First-principles data

Calculations on AlGa5Sb6 (space group P3m1) (pressure: 4.5 GPa) with r2SCAN meta-GGA yield a cell length a of 4.246 Å, a unit-cell parameter c of 20.74 Å, a mass per unit volume of 5.671 g/cm^3, an average nearest-neighbor distance ⟨dNN⟩ of 2.594 Å, a shortest bond length from Sb to its first coordination sphere of 2.589 Å and a maximum distance from Sb to its first-shell neighbors of 2.613 Å. Calculations on Ga3In5S3Se5 (space group Pm) (+3% biaxial strain parallel to (001)) with r2SCAN+D3(BJ) yield a cell length a of 6.912 Å, a lattice parameter b of 3.964 Å, a unit-cell parameter c of 16.05 Å, a mass per unit volume of 4.813 g/cm^3, an average nearest-neighbor distance ⟨dNN⟩ of 2.518 Å and a shortest bond length from Ga to its first coordination sphere of 2.371 Å. With GGA-PBE, we obtain for CoRh (space group P-6m2) a cell length a of 2.657 Å, a unit-cell parameter c of 4.198 Å, a mass per unit volume of 10.47 g/cm^3, an average nearest-neighbor distance ⟨dNN⟩ of 2.600 Å and a minimum nearest-neighbour distance for Rh of 2.600 Å. Calculations on Hf5N2Sc2Zr (space group Amm2) (-2.25% biaxial strain parallel to (100)) with GGA-PBEsol yield a cell length a of 9.658 Å, a lattice parameter b of 3.094 Å, a unit-cell parameter c of 11.71 Å, a mass per unit volume of 10.46 g/cm^3, an average nearest-neighbor distance ⟨dNN⟩ of 2.343 Å and a shortest bond length from Hf to its first coordination sphere of 2.139 Å. Calculations on Mo3NbS8 (space group P-6m2) (uniaxially strained by +0.75% along [0001]) with PBE+D3(BJ) yield a cell length a of 3.185 Å, a unit-cell parameter c of 24.15 Å, a mass per unit volume of 4.988 g/cm^3, an average nearest-neighbor distance ⟨dNN⟩ of 2.416 Å, a shortest bond length from S to its first coordination sphere of 2.406 Å and a maximum distance from S to its first-shell neighbors of 2.442 Å. With r2SCAN meta-GGA, we obtain for a freestanding sheet of Pt2S2SeSnTe3 (uniaxial strain εxx = +1.2%, x ∥ shortest lattice vector) a cell length a of 6.676 Å, a lattice parameter b of 6.611 Å, an average nearest-neighbor distance ⟨dNN⟩ of 2.533 Å, a z_max − z_min of the atomic positions of 3.202 Å, a shortest bond length from S to its first coordination sphere of 2.406 Å and a maximum distance from S to its first-shell neighbors of 2.588 Å. With DFT-LDA, we obtain for C2HfN2Zr3 (space group Cm) (-3% biaxial strain parallel to (001)) a cell length a of 10.40 Å, a lattice parameter b of 3.136 Å, a unit-cell parameter c of 5.695 Å, a mass per unit volume of 9.165 g/cm^3, an average nearest-neighbor distance ⟨dNN⟩ of 2.223 Å and a shortest bond length from C to its first coordination sphere of 2.211 Å. Calculations on O6SnSr2Zr (space group Fm-3m) with r2SCAN meta-GGA yield a cell length a of 8.214 Å, a mass per unit volume of 5.767 g/cm^3 and an average nearest-neighbor distance ⟨dNN⟩ of 2.215 Å. With PBE+U, we obtain for Fe2LuO6Sc (space group P1) a cell length a of 5.918 Å, a lattice parameter b of 5.918 Å and a unit-cell parameter c of 11.68 Å. With GGA-PBE, we obtain for PtNiSi2 (space group Pmc21) a cell length a of 3.472 Å, a lattice parameter b of 5.862 Å, a unit-cell parameter c of 5.410 Å, a mass per unit volume of 9.349 g/cm^3, an average nearest-neighbor distance ⟨dNN⟩ of 2.339 Å and a shortest bond length from Pt to its first coordination sphere of 2.398 Å. Calculations on Sr2ZrTiO6 (space group Pmm2) with GGA-PBE yield a cell length a of 4.055 Å, a lattice parameter b of 8.031 Å, a unit-cell parameter c of 4.166 Å, a mass per unit volume of 5.023 g/cm^3, an average nearest-neighbor distance ⟨dNN⟩ of 2.094 Å and a minimum nearest-neighbour distance for Ti of 1.823 Å. Calculations on B2Ir5MnPr2 (space group P4/mbm) with GGA-PBE yield a cell length a of 9.831 Å and a unit-cell parameter c of 3.216 Å. Calculations on C12Fe5Ho6Tb2 (space group C2/m) with GGA-PBE yield a cell length a of 27.70 Å, a lattice parameter b of 3.547 Å, a unit-cell parameter c of 7.184 Å and an angle β between the conventional lattice vectors a and c of 91.30 °. With GGA-PBEsol, we obtain for MnNiPdPt (space group Pmmm) a cell length a of 3.658 Å, a lattice parameter b of 3.790 Å, a unit-cell parameter c of 3.817 Å, a mass per unit volume of 13.03 g/cm^3, an average nearest-neighbor distance ⟨dNN⟩ of 2.633 Å and a shortest bond length from Pd to its first coordination sphere of 2.633 Å. With rVV10, we obtain for AuGaSb2Te5 (space group P3m1) a cell length a of 4.333 Å, a unit-cell parameter c of 16.76 Å, a mass per unit volume of 6.996 g/cm^3 and an average nearest-neighbor distance ⟨dNN⟩ of 3.015 Å. Calculations on KLiBi2O6 (space group R32) (at 6 GPa) with GGA-PBEsol yield a cell length a of 5.649 Å, a unit-cell parameter c of 13.99 Å, a mass per unit volume of 7.217 g/cm^3, an average nearest-neighbor distance ⟨dNN⟩ of 2.108 Å, a shortest bond length from K to its first coordination sphere of 2.420 Å and a maximum distance from K to its first-shell neighbors of 2.420 Å. Experimentally, CrO3 (Ama2) has a = 5.743, b = 8.557, c = 4.789 Å (diffraction, on the paper's own axes) and a density of 2.8 g/cm³. With PBE+D3(BJ), we obtain for CrO3 (space group Ama2) a cell length a of 5.747 Å, a lattice parameter b of 8.486 Å, a unit-cell parameter c of 4.785 Å, a mass per unit volume of 2.846 g/cm^3 and an average nearest-neighbor distance ⟨dNN⟩ of 1.624 Å. Calculations on TaNbWC3 (space group Imm2) with GGA-PBE yield a cell length a of 3.140 Å, a lattice parameter b of 4.450 Å, a unit-cell parameter c of 9.429 Å, a mass per unit volume of 12.45 g/cm^3 and an average nearest-neighbor distance ⟨dNN⟩ of 2.211 Å. Experiment gives HfTe2 (octahedral, P-3m1) at ambient pressure a = 3.949, c = 6.651 Å (metal-rich sample). Calculations on HfTe2 (space group P-3m1) (pressure: 2 GPa) with PBE+D3(BJ) yield a cell length a of 3.819 Å, a unit-cell parameter c of 6.412 Å, a mass per unit volume of 8.891 g/cm^3, an average nearest-neighbor distance ⟨dNN⟩ of 2.850 Å, a shortest bond length from Hf to its first coordination sphere of 2.850 Å and a maximum distance from Hf to its first-shell neighbors of 2.850 Å. With GGA-PBEsol, we obtain for BrClInK (space group P4mm) a cell length a of 3.817 Å, a unit-cell parameter c of 7.710 Å, a mass per unit volume of 3.979 g/cm^3 and an average nearest-neighbor distance ⟨dNN⟩ of 3.254 Å. Calculations on S2Se2TaW (space group P3m1) (-1.5% biaxial strain parallel to (0001)) with PBE+D3(BJ) yield a cell length a of 3.239 Å, a unit-cell parameter c of 12.39 Å, a mass per unit volume of 8.656 g/cm^3, an average nearest-neighbor distance ⟨dNN⟩ of 2.470 Å, a shortest bond length from S to its first coordination sphere of 2.415 Å and a maximum distance from S to its first-shell neighbors of 2.442 Å. Calculations on CSi5 (space group P3m1) (pressure: 3 GPa) with GGA-PBEsol yield a cell length a of 3.529 Å, a unit-cell parameter c of 8.980 Å, a mass per unit volume of 2.614 g/cm^3, an average nearest-neighbor distance ⟨dNN⟩ of 2.111 Å and an average of the 4 shortest interatomic distances from the C site of 2.053 Å. With GGA-PBEsol, we obtain for Si5C4Ge (space group R3m) (at 8 GPa) a cell length a of 3.009 Å, a unit-cell parameter c of 43.72 Å, a mass per unit volume of 3.795 g/cm^3, an average nearest-neighbor distance ⟨dNN⟩ of 1.910 Å, a shortest bond length from Si to its first coordination sphere of 1.844 Å and a maximum distance from Si to its first-shell neighbors of 1.887 Å. Calculations on As2CaGeZn (space group P-6m2) with r2SCAN+rVV10 yield a cell length a of 4.031 Å, a unit-cell parameter c of 17.68 Å, a mass per unit volume of 4.377 g/cm^3 and an average nearest-neighbor distance ⟨dNN⟩ of 2.603 Å. Calculations on Ba2O6SnZr (space group P4/mmm) (uniaxially strained by +3% along [001]) with GGA-PBEsol yield a cell length a of 4.139 Å, a unit-cell parameter c of 8.508 Å, a mass per unit volume of 6.614 g/cm^3, an average nearest-neighbor distance ⟨dNN⟩ of 2.249 Å, a shortest bond length from Zr to its first coordination sphere of 2.070 Å and a maximum distance from Zr to its first-shell neighbors of 2.144 Å. Calculations on ScGa3N4 (space group P-6m2) (at 4.5 GPa) with GGA-PBE yield a cell length a of 3.456 Å, a unit-cell parameter c of 8.992 Å, a mass per unit volume of 5.536 g/cm^3, an average nearest-neighbor distance ⟨dNN⟩ of 1.996 Å, a shortest bond length from N to its first coordination sphere of 1.996 Å and a maximum distance from N to its first-shell neighbors of 2.297 Å. Calculations on Na5Cl3I2 (space group C2/m) (+0.5% biaxial strain in the (001) plane) with GGA-PBE yield a cell length a of 14.17 Å, a lattice parameter b of 4.305 Å, a unit-cell parameter c of 10.53 Å, a mass per unit volume of 2.825 g/cm^3, an average nearest-neighbor distance ⟨dNN⟩ of 2.899 Å and a shortest bond length from Na to its first coordination sphere of 2.787 Å. When CoSi2 (Fm-3m) is measured, a = 5.356 Å (CaF2 structure, 298 K) and the density is 5 g/cm³ (cubic). Calculations on fluorite-type CoSi2 with GGA-PBEsol yield a cell length a of 5.326 Å, a mass per unit volume of 5.060 g/cm^3 and an average nearest-neighbor distance ⟨dNN⟩ of 2.306 Å. When unstrained S3Sb2 (Pnma) is measured, the density is 4.61 g/cm³. With PBE+D3(BJ), we obtain for S3Sb2 (space group R-3m) (-0.5% biaxial strain parallel to (0001)) a cell length a of 3.859 Å, a unit-cell parameter c of 27.31 Å, a mass per unit volume of 4.804 g/cm^3, an average nearest-neighbor distance ⟨dNN⟩ of 2.701 Å, a shortest bond length from Sb to its first coordination sphere of 2.660 Å and a maximum distance from Sb to its first-shell neighbors of 2.864 Å. Experimentally, Gd5Ge2Sb2 (Cmce) has a = 15.172, b = 7.982, c = 7.98 Å (on the paper's own axes). Calculations on Gd5Ge2Sb2 (space group Cmce) with PBE+U yield a cell length a of 15.42 Å, a lattice parameter b of 7.978 Å and a unit-cell parameter c of 7.973 Å. With GGA-PBEsol, we obtain for GeN2OSi (space group P2_1) (uniaxially strained by +2% along [010]) a cell length a of 5.372 Å, a lattice parameter b of 5.101 Å, a unit-cell parameter c of 5.395 Å, a mass per unit volume of 3.639 g/cm^3, an average nearest-neighbor distance ⟨dNN⟩ of 1.710 Å and a shortest bond length from O to its first coordination sphere of 1.643 Å. With GGA-PBE, we obtain for GaIn3P4 (space group Cm) (-0.5% biaxial strain parallel to (100)) a cell length a of 15.33 Å, a lattice parameter b of 4.102 Å, a unit-cell parameter c of 7.113 Å, a mass per unit volume of 4.503 g/cm^3, an average nearest-neighbor distance ⟨dNN⟩ of 2.479 Å and a shortest bond length from In to its first coordination sphere of 2.526 Å.